First-principles data

| compound | space group | case | functional | V/N [Å^3/atom] | experiment |
|---|---|---|---|---|---|
| delta′-NbN | P63/mmc | at 2.5 GPa | mBEEF | 10 | NbN (P63/mmc) at ambient pressure: volume 10.55 Å³/atom (diffraction) |
| tetragonal Ga3La2Ba | #123 | - | BLYP | 31 | - |